Simulation summary

FePtPdNi in Pmmm, (010) biaxial strain, ε = +1.2%; DFT (PBE); net magnetization 1.2 Bohr magnetons per atom
CuNi3 in Pm-3m, at 4 GPa; DFT (PBEsol) (remark: doubtful); net magnetization 0.4 Bohr magnetons per atom
BiFeO3 in R3c, -1% biaxial strain in the (0001) plane; revTPSS (remark: not the ground state); net magnetization 0.7 Bohr magnetons per atom [lab value: BiFeO3 (perovskite): saturation moment per atom 0.01 μB (in a saturating field, 5 K, weak ferromagnetism of canted antiferromagnet, epitaxial film, SQUID magnetometry)]
V2S3Te in P3m1; rev-vdW-DF2; net magnetization 0.2 Bohr magnetons per atom
WHf5Cr2N8 in Cm; hybrid DFT (HSE06) (remark: not the ground state); net magnetization 0.3 Bohr magnetons per atom
HfTiN2 in P-6m2, (10-10) biaxial strain, ε = -1%; DFT (PBEsol); net magnetization 0.2 Bohr magnetons per atom
Fe3GaBi in R-3m; DFT (PBE); net magnetization 1.3 Bohr magnetons per atom
NiPO3, sheet; DFT (PBEsol) (remark: not the ground state); net magnetization 0.4 Bohr magnetons per atom
chromium nitride in I4/mmm; LAK; net magnetization 0.0 Bohr magnetons per atom
Zn2Mn2N in Cmmm; AM05; net magnetization 0.0 Bohr magnetons per atom
pyrophanite (TiMnO3) in R-3; DFT (PBEsol) (remark: not the ground state); net magnetization 1.0 Bohr magnetons per atom
alpha-manganese(III) oxide in Ia-3; DFT (PBEsol); net magnetization 1.6 Bohr magnetons per atom
iron telluride in Fm-3m; DFT (PBEsol) (remark: not the ground state); net magnetization 1.3 Bohr magnetons per atom
Ni4TiSiO8 in F-43m, in the unit cell of Ni4TiGeO8; hybrid DFT (HSE06); net magnetization 0.6 Bohr magnetons per atom
LiBaVF6 in P-31c; PBE+U; net magnetization 0.2 Bohr magnetons per atom
TiCo2Al in P4/mmm; DFT (PBE); net magnetization 0.2 Bohr magnetons per atom [lab value: TiCo2Al (Fm-3m): net moment 0.185 μB/atom]